Simulation summary

## Cu2HgGeS2Te2 (C2)
HSE results
calculated Eg (direct): 0.752 eV
mh* (harmonic average over directions): 0.213 m0

## KMgN3O6 (R3)
TASK results
calculated Eg (direct): 3.408 eV

## TaRuSb (F-43m)
HSE results
calculated Eg (direct): 2.615 eV

## Ba2SF2 (P-3m1), on the lattice of Sr2SF2
DD-r2SCANH results
calculated Eg (direct): 5.615 eV

## MgTiIrAl (F-43m), +1.6% biaxial strain in the (001) plane
HSE results
calculated Eg (direct): 1.795 eV

## BaRaCaTeO6 (F-43m)
HSE results
calculated Eg (direct): 4.997 eV

## Na3Sr3P2Sb (P-62m)
GGA-PBEsol results
calculated Eg (direct): 0.888 eV

## ZrSHCl (R3m), -1.2% uniaxial strain along [1-100]
r2SCAN+rVV10 results
calculated Eg (direct): 2.503 eV

## K2NbBiO6 (Fm-3m)
GW (G₀W₀@r2SCAN) results
calculated Eg (direct): 1.982 eV

## stishovite (SiO2), -2% uniaxial strain along [100]
GGA-PBEsol results
calculated Eg (direct): 5.497 eV
expt.: unstrained SiO2 (P42/mnm): optical gap = 8.75 eV (single crystal, 290 K, optical absorption threshold)

## Cu2ZnSiS4 (Pmn21), +0.75% biaxial strain in the (001) plane
HSE results
calculated Eg (direct): 2.628 eV
expt.: unstrained Cu2ZnSiS4 (wurtz-stannite, Pmn21): smallest direct gap = 3.39 eV (single crystal, E perpendicular to c, extrapolated to 0 K, piezoreflectance)

## NaAlAsH (P63mc), at 6 GPa
GGA-PBEsol results
calculated Eg (direct): 2.576 eV

## Tl3VO4 (Imm2), +0.75% uniaxial strain along [100]
HSE results
calculated Eg (direct): 3.590 eV

## InGa3As4 (I-42m), at 3 GPa
HSE results
calculated Eg (direct): 1.246 eV
expt.: In0.25Ga0.75As (alloy, F-43m): band gap = 1.18 eV (film, strained on GaAs, optical measurement)

## LiHSe (Ama2)
HSE results
calculated Eg (direct): 3.702 eV

## In2Al3As2Sb3 (R3m), -1.5% biaxial strain in the (0001) plane
r2SCAN+D4 results
calculated Eg (direct): 0.691 eV

## BaCaZnTe3 (Cmcm), +6.75% shear strain between [001] and [100]
HSE results
calculated Eg (direct): 2.280 eV

## SrCa2P2 (P-3m1)
WC results
calculated Eg (direct): 1.857 eV

## zinc-blende CdS (F-43m), -1% biaxial strain in the (110) plane
GGA-PBEsol results
calculated Eg (direct): 0.995 eV
expt.: unstrained CdS (cubic, F-43m): band gap = 2.48 eV

## YSc2Ga2N5 (R-3m)
r2SCAN+D3(BJ) results
calculated Eg (direct): 1.955 eV

## MgZnS2 (P-4m2)
r²SCAN results
calculated Eg (direct): 3.242 eV

## RbCsSc2Se4 (P-6m2)
HSE results
calculated Eg (direct): 3.024 eV

## Be2CdZn2S5 (R3m), +2% biaxial strain in the (11-20) plane
M06-SX results
calculated Eg (direct): 3.113 eV

## SnGeSi4 (P3m1), at 4 GPa
PBE0-1/3 results
calculated Eg (direct): 2.124 eV